With DFT-PBE, we obtain for orthorhombic Al$_3$N$_2$P (Imm2, #44) a volume of 13.3 Å³/atom.

With DFT-PBEsol, we obtain for rhombohedral Ge$_2$NbTi (R$\bar{3}$m, #166) a volume of 17.2 Å³/atom.

With DFT-PBEsol, we obtain for tetragonal Ba$_2$HgO$_4$Pd (P4/mmm, #123) a volume of 19.1 Å³/atom.

With DFT-PBE, we obtain for orthorhombic FeHfSi (Pnma, #62) a volume of 14.5 Å³/atom.

With rigid-ion Morse (force field), we obtain for orthorhombic MgO$_3$Zn$_2$ (Imm2, #44) a volume of 11.8 Å³/atom.

Calculations on monoclinic LaNbO$_4$ (P2/c, #13) with AM05 yield a volume of 13.6 Å³/atom. In experiments on LaNbO4 (C2/c), the volume is 13.85 Å³/atom (diffraction).

Calculations on trigonal ordered Sn$_{1.5}$Ge$_{0.5}$C (P3m1, #156) (at 2 gigapascals) with rVV10 yield a volume of 20.1 Å³/atom.

Calculations on trigonal S$_4$VZr (P$\bar{3}$m1, #164) (biaxial ε$_∥$ = +1%, (0001) plane) with PBE+D3(BJ) yield a volume of 19.3 Å³/atom.

Calculations on trigonal ordered Si$_{0.25}$Ge$_{0.75}$ (P3m1, #156) (biaxial ε$_∥$ = +0.75%, (0001) plane) with DFT-PBEsol yield a volume of 22.4 Å³/atom.

With PBE+D3, we obtain for tetragonal O$_2$Si (P4$_1$2$_1$2, #92) (at 6 gigapascals) a volume of 11.6 Å³/atom. Measurements on O2Si (P3221) at ambient pressure find a volume of 12.57 Å³/atom (diffraction).

Calculations on CuFeZr2O6 (R3) with MACE-MPA-0 (machine-learned potential) yield a volume of 12.2 Å³/atom.

Calculations on trigonal ordered AuGaS$_{0.5}$Se$_{1.5}$ (P3m1, #156) with DFT (LDA) yield a volume of 22.2 Å³/atom.